Formula  Space group  System  experiment  Theory  Remark  Result
cubic CuMnPtSc  F4̄3m, #216  -  -  r2SCAN+SOC  -  D(E) averaged from about 0.2 eV below to about 0.2 eV above EF 0.525 states/eV per atom; largest single-site spin moment (m_max) 4.106 μ_B; highest atom-resolved orbital moment mL in absolute value 0.041 μ_B
orthorhombic AlGa₂Mn₃  Cmmm, #65  -  -  LDA  -  D(E) averaged from about 0.2 eV below to about 0.2 eV above EF 0.568 states/eV per atom; DOS spin polarization near EF -28.26 %; largest single-site spin moment (m_max) 2.411 μ_B
hexagonal Pt₃Ta₄  P6/mmm, #191  -  -  HSE12s+SOC  -  D(E) averaged from about 0.2 eV below to about 0.2 eV above EF 0.410 states/eV per atom
Ta2NbAsP2  Amm2  -  -  LAK  -  D(E) averaged from about 0.2 eV below to about 0.2 eV above EF 0.152 states/eV per atom
tetragonal AgBa₂Sr₂  P4/mmm, #123  -  -  rSCAN  -  D(E) averaged from about 0.2 eV below to about 0.2 eV above EF 0.955 states/eV per atom
tetragonal AlCuV  P4/nmm, #129  -  -  r2SCAN+SOC  -  D(E) averaged from about 0.2 eV below to about 0.2 eV above EF 0.461 states/eV per atom
LaYAgAl  P4mm  -  -  GGA-PBEsol  -  D(E) averaged from about 0.2 eV below to about 0.2 eV above EF 0.743 states/eV per atom; avg. Fermi velocity vF 3.074 10⁵ m/s; isotropic shear modulus μ (Hill approximation) 26.99 GPa; polycrystalline Young's modulus (Hill) 70.64 GPa; C11 80.44 GPa; C12 44.02 GPa
orthorhombic Au₂ScTi  Pmma, #51  -  -  LDA  -  D(E) averaged from about 0.2 eV below to about 0.2 eV above EF 1.015 states/eV per atom; largest single-site spin moment (m_max) 0.000 μ_B
cubic GaPt₇  Fm3̄m, #225  -  -  r2SCAN+SOC  doubtful  D(E) averaged from about 0.2 eV below to about 0.2 eV above EF 1.052 states/eV per atom
Y4Se3S  Pm-3m  -  -  LDA  doubtful: the k-mesh, or the interpolation on it, may be too coarse  D(E) averaged from about 0.2 eV below to about 0.2 eV above EF 0.420 states/eV per atom
orthorhombic Mo₄NbW  Cmmm, #65  -  -  r²SCAN  -  D(E) averaged from about 0.2 eV below to about 0.2 eV above EF 0.473 states/eV per atom
orthorhombic LuSi (lutetium monosilicide)  Cmcm, #63  -  -  GGA-PBEsol  -  D(E) averaged from about 0.2 eV below to about 0.2 eV above EF 0.455 states/eV per atom; avg. Fermi velocity vF 5.009 10⁵ m/s
gamma′-Ni3Al  Pm-3m  +1% uniaxial strain along [001]  unstrained Ni3Al (cubic Cu3Au type (L1_2), Pm-3m): ordered moment 0.075 μB (for Ni, magnetisation)  r²SCAN  -  D(E) averaged from about 0.2 eV below to about 0.2 eV above EF 0.559 states/eV per atom; avg. Fermi velocity vF 3.147 10⁵ m/s; DOS spin polarization near EF -62.62 %; largest single-site spin moment (m_max) 0.349 μ_B; elastic strain energy 0.537 meV atom⁻¹; uniaxial stress (+ tensile, − compressive) 1.558 GPa
MgAuAs  P63mc  -  -  MS-B86bl  -  D(E) averaged from about 0.2 eV below to about 0.2 eV above EF 0.203 states/eV per atom
Ga4AlNAs4  R3m  -  -  GGA-PBEsol  -  D(E) averaged from about 0.2 eV below to about 0.2 eV above EF 0.071 states/eV per atom
rhombohedral CaIrRh₃Y  R3m, #160  -  -  LDA  -  D(E) averaged from about 0.2 eV below to about 0.2 eV above EF 0.861 states/eV per atom
tetragonal Al₄CuW  P4/mmm, #123  -  -  MGGAC  -  D(E) averaged from about 0.2 eV below to about 0.2 eV above EF 0.412 states/eV per atom
tetragonal GeLaPd₂Si  I4mm, #107  -  -  GGA-PBEsol  -  D(E) averaged from about 0.2 eV below to about 0.2 eV above EF 0.549 states/eV per atom; isotropic shear modulus μ (Hill approximation) 51.42 GPa; polycrystalline Young's modulus (Hill) 135.7 GPa; C11 192.0 GPa; C12 70.55 GPa; C13 104.7 GPa
orthorhombic ordered CdSe₀.₂₅Te₀.₇₅  Cmmm, #65  -  -  WC  -  D(E) averaged from about 0.2 eV below to about 0.2 eV above EF 0.465 states/eV per atom
La2NiZn  Fm-3m  -  -  HSE  -  D(E) averaged from about 0.2 eV below to about 0.2 eV above EF 0.602 states/eV per atom; avg. Fermi velocity vF 5.021 10⁵ m/s
tetragonal HfMo₂N  P4/nmm, #129  -  -  HSE12s  -  D(E) averaged from about 0.2 eV below to about 0.2 eV above EF 0.290 states/eV per atom
rhombohedral AlAuSr₂  R3m, #160  -  -  AM05  -  D(E) averaged from about 0.2 eV below to about 0.2 eV above EF 0.855 states/eV per atom; avg. Fermi velocity vF 3.534 10⁵ m/s
orthorhombic AuV₅  Cmmm, #65  -  -  vdW-DF2  -  D(E) averaged from about 0.2 eV below to about 0.2 eV above EF 0.970 states/eV per atom
monoclinic NbRh  P2/m, #10  at a pressure of 12 GPa  -  GGA-PBEsol  -  D(E) averaged from about 0.2 eV below to about 0.2 eV above EF 0.938 states/eV per atom